r2SCAN meta-GGA predicts that Ba2CuSe3 (space group P-6) has a volume of 39.4 Å³/atom.
DFT (PBE) predicts that zinc-blende BP (space group F$\bar{4}$3m) has a volume of 11.7 Å³/atom. When it is measured, the volume is 11.68 Å³/atom (diffraction).
rSCAN predicts that Nb3Te4 (space group P63/m) (remark: doubtful: it includes the strain energy of another functional's geometry) has an energy of formation of -0.56 eV/atom.
DFT (PBEsol) gives tetragonal ordered Mg$_{0.5}$Cd$_{0.5}$Te (space group P$\bar{4}$m2) a density of 4.815 g/cm³, a mean distance to the nearest neighbour of 2.793 Å, a lattice constant a of 4.583 Å, a lattice constant c of 6.437 Å and a shortest distance from Cd to another atom of 2.814 Å.
DFT (PBEsol) gives GeHf5N8 (space group Pm) (remark: doubtful) a hole mass (harmonic mean over directions) of 1.688 m_e.
r2SCAN meta-GGA gives chalcopyrite MgSiN$_{2}$ a computed band gap of 4.05 eV. In the lab, MgSiN2 (wurtzite-type superstructure, orthorhombic, Pna21) shows a band gap of 5.6 eV (powder, X-ray absorption and emission spectroscopy).
DFT (PBEsol) gives orthorhombic PbTiBa$_{2}$O$_{6}$ (space group Amm2) an energy of formation of -2.48 eV/atom.
r2SCAN meta-GGA gives monoclinic ordered Si$_{0.5}$Ge$_{2.5}$N$_{4}$ (space group Pm) ((010)-plane biaxial strain: +0.75%) a lattice constant a of 8.028 Å, a lattice constant b of 3.042 Å, a lattice constant c of 8.044 Å, a density of 4.908 g/cm³, a mean distance to the nearest neighbour of 1.810 Å and a shortest distance from Si to its first shell of neighbours of 1.744 Å.